- Pd4Pt4In in I4/mmm: SevenNet-0 (machine-learned potential) volume per atom 16.2 A^3/atom
- monoclinic NbW2 intermetallic in #11: PBEsol volume per atom 16.2 A^3/atom
- β′-RuNb: PBEsol volume per atom 15.4 A^3/atom [observed: volume 15.21 Å³/atom (diffraction)]
- orthorhombic TiV3 intermetallic in #63: r2SCAN volume per atom 14.2 A^3/atom
- tetragonal LaZn3Al intermetallic in #107: PBEsol volume per atom 19.2 A^3/atom
- orthorhombic Au4K4Se7S in #44: MACE-MPA-0 (machine-learned potential) volume per atom 29.7 A^3/atom
- MgYHgTl in Imm2: PET-MAD-S 1.6 (machine-learned potential) volume per atom 23.8 A^3/atom
- tetragonal MnSi2 (manganese silicide) in #139: r2SCAN volume per atom 11.5 A^3/atom